First-principles data

rSCAN run on CrCl₃ (R-3c, rhombohedral) finished: largest spin moment on one atom = 2.772 μB; vs experiment: CrCl3 (hexagonal): ordered moment 2.7 μB (for Cr, neutron diffraction)
DD-PBE0 run on OsLiF₆ (R-3, rhombohedral) finished: largest spin moment on one atom = 1.808 μB
PBEsol run on RhMnTiGe (F-43m, cubic), on the lattice of TiMnRhSn finished: largest spin moment on one atom = 0.000 μB
r²SCAN run on Fe₂Na₂OSe₂ (I4/mmm, tetragonal) finished: largest spin moment on one atom = 3.431 μB; vs experiment: ordered moment 3 μB (powder, for Fe, 57Fe Mössbauer hyperfine field extrapolated to 0 K)
PBEsol+SOC run on VErO₄ (I4₁/a, tetragonal) finished: largest spin moment on one atom = 2.735 μB, largest orbital moment on one atom, in size = 3.298 μB
TM run on WMoOF₈ (Cm, monoclinic) finished: largest spin moment on one atom = 1.390 μB
PBEsol+U run on NbFePb₂O₆ (P4/mmm, tetragonal) finished: largest spin moment on one atom = 4.343 μB; vs experiment: PbFe0.5Nb0.5O3 (alloy, rhombohedral perovskite, R3): ordered moment 0.8 μB (polycrystal, for Fe, 77 K, neutron diffraction)
r²SCAN run on Ruddlesden-Popper MnSr₂O₄, -1.2% biaxial strain in the (100) plane (remark: not the ground state) finished: largest spin moment on one atom = 2.542 μB, energy relative to the unstrained cell = 3.603 meV/atom, mean in-plane stress, positive in tension = -3.853 GPa; vs experiment: unstrained MnSr2O4 (K2NiF4 type, I4/mmm): ordered moment 2.42 μB (for Mn, along c, neutron diffraction)
r²SCAN run on MnCu₂SiSe₄ (I-42m, tetragonal), +0.8% biaxial strain in the (001) plane finished: largest spin moment on one atom = 4.437 μB, energy relative to the unstrained cell = 0.691 meV/atom, mean in-plane stress, positive in tension = 0.637 GPa
r²SCAN+rVV10 run on CoP2O6 (P-31m), on the lattice of CoAs2O6 finished: largest spin moment on one atom = 2.732 μB
r²SCAN+SOC run on α-oxygen (O), at 1.5 GPa finished: largest spin moment on one atom = 0.834 μB, largest orbital moment on one atom, in size = 0.001 μB
HSE06 run on ilmenite-type NiMnO₃ finished: largest spin moment on one atom = 2.699 μB; vs experiment: ordered moment 2.2 μB (for Mn, neutron diffraction)
PBEsol run on RuCs₂Br₆ (Fm-3m, cubic) finished: largest spin moment on one atom = 1.338 μB
rVV10 run on MnC₂N₂SeS (Cm, monoclinic) (remark: not the ground state) finished: largest spin moment on one atom = 4.003 μB
HSE06 run on Mn₆SSe₂Te₃ (Pm, monoclinic) (remark: not the ground state) finished: largest spin moment on one atom = 4.557 μB
PBEsol run on VLiI₃ (P6₃/mmc, hexagonal) (remark: not the ground state) finished: largest spin moment on one atom = 2.657 μB